TaHfWMo (space group F-43m, no. 216)
functional: AM05
V/N: 17 Å³/atom

MgZn$_{3}$Se$_{4}$ (space group P-43m, no. 215)
functional: r²SCAN-L
V/N: 24 Å³/atom

KNa$_{2}$P (space group Pmmn, no. 59), biaxially strained by -0.75% in the (001) plane
functional: r2SCAN
lowest zone-center optical phonon frequency (negative if imaginary): 51.94 cm⁻¹

CaMgGa$_{2}$Al (space group F222, no. 22)
functional: PET-MAD-S 1.6 (machine-learned potential)
V/N: 21 Å³/atom

CdPO$_{2}$Cl (space group P2$_{1}$/m, no. 11)
functional: r2SCAN
calculated density: 4.281 g/cm^3
average distance from each atom to its closest neighbor: 1.972 Å
a: 6.427 Å
cell length b: 3.872 Å
lattice parameter c: 6.777 Å
cell angle beta (conventional cell): 104.2 °

ZrTaIr6 (space group P4/mmm)
functional: PBEsol
lowest zone-center optical phonon frequency (negative if imaginary): 126.3 cm⁻¹
phonon-limited basal-plane resistivity at room temperature: 8.980 μΩ·cm
phonon-limited electrical resistivity ρ$_{c}$ at room temperature: 8.870 μΩ·cm
dimensionless electron–phonon coupling λ$_{el}$-ph: 0.251
electron mean free path (EMFP) at room temperature: 13.65 nm

Ti$_{3}$Au (space group I4/mmm, no. 139), fixed Ti$_{3}$Cu cell
functional: TPSS
remark: doubtful
mean Fermi velocity ⟨v$_{F}$⟩: 1.939 10⁵ m/s

BaSr$_{3}$Ni$_{4}$Si$_{4}$ (space group I4mm, no. 107), biaxially strained by +2.25% in the (100) plane
functional: optPBE-vdW
V/N: 25 Å³/atom

WZr$_{3}$C$_{4}$ (space group Amm2, no. 38)
functional: TM
DOS within ~0.2 eV of E$_{F}$: 0.447 states/eV per atom

La$_{3}$AsPSe (space group C2/c, no. 15)
functional: PBEsol
E$_{form}$: -1.8 eV per atom

Zr$_{2}$N (space group P-3m1, no. 164)
functional: TM
DOS within ~0.2 eV of E$_{F}$: 0.997 states/eV per atom
mean Fermi velocity ⟨v$_{F}$⟩: 2.550 10⁵ m/s

Mg2In (space group I4/mmm)
functional: PET-MAD-S 1.6 (machine-learned potential)
E$_{form}$: -0.1 eV per atom

w-BN (space group P63mc)
functional: PBEsol
calculated minimum direct band gap: 8.262 eV
lab value: BN (hexagonal layered, P63/mmc): smallest direct gap = 6.36 eV (film, 300 K, photocurrent excitation spectroscopy)

Sc$_{5}$C (space group R-3m, no. 166)
functional: SG4
V/N: 21 Å³/atom

Ti$_{2}$AgAl$_{3}$ (space group Cmmm, no. 65), biaxially strained by -1.5% in the (010) plane
functional: PET-OMat-S (machine-learned potential)
lowest zone-center optical phonon frequency (negative if imaginary): 104.0 cm⁻¹

TiV2S4Se2 (space group P-3m1)
functional: LDA (VWN)
DOS within ~0.2 eV of E$_{F}$: 0.527 states/eV per atom
spin polarization P close to the Fermi level: 6.88 %
largest local spin magnetic moment μ$_{spin}$: 0.626 Bohr magnetons